Relaxed structures from a DFT study of Ir on B's site in BAs (F-43m)

They can include metastable forms and reference structures, such as a clean host or a free molecule. Learned potentials proposed many of the starting structures, and made any amorphous part.

A periodic cell (As27B26Ir, charge +1, atomic moments summing to 0.7 μB), relaxed in r2SCAN with forces of up to 0.10 eV/Å left:
54
Lattice="-7.1767 0 7.1767 0 7.1767 7.1767 -7.1767 7.1767 0" pbc="T T T"
B -2.445 2.447 0.008
B -4.743 4.742 0.008
B -2.419 0.025 2.402
B -4.793 2.396 2.401
B -0.019 2.422 2.403
B -7.169 4.768 2.401
B -2.394 4.793 2.4
B -4.769 7.164 2.401
As -3.592 3.594 3.587
As -5.992 5.991 3.581
As -8.371 8.373 3.582
B -4.768 0.014 4.769
B -7.181 2.425 4.766
B -2.392 2.394 4.78
B -9.573 4.791 4.787
B -4.794 4.794 4.778
B -0.005 4.765 4.768
B -7.181 7.182 4.784
B -2.419 7.176 4.768
B -4.79 9.574 4.787
As -5.994 3.607 5.971
As -8.377 5.987 5.974
As -3.606 5.994 5.972
As -10.758 8.371 5.973
As -5.985 8.377 5.975
As -8.369 10.759 5.972
B -4.772 2.418 7.138
B -2.416 4.772 7.138
B -7.183 4.797 7.178
B -9.569 7.179 7.178
B -4.794 7.185 7.178
B -7.179 9.569 7.178
As -8.381 3.604 8.363
As -10.761 5.981 8.364
As -5.988 5.99 8.368
As -8.373 8.373 8.368
As -3.603 8.385 8.363
As -10.77 10.77 8.373
As -5.982 10.761 8.364
As -13.052 8.492 8.479
As -8.489 13.052 8.478
B -4.794 4.794 9.565
B -7.181 7.182 9.574
B -9.568 9.57 9.563
As -8.371 5.989 10.766
As -10.77 8.384 10.761
As -5.992 8.375 10.766
As -13.159 10.769 10.76
As -8.381 10.773 10.758
As -10.77 13.158 10.762
As -8.547 8.556 13.06
As -12.994 12.988 13.062
As -10.77 10.771 13.154
Ir -7.182 7.183 14.285
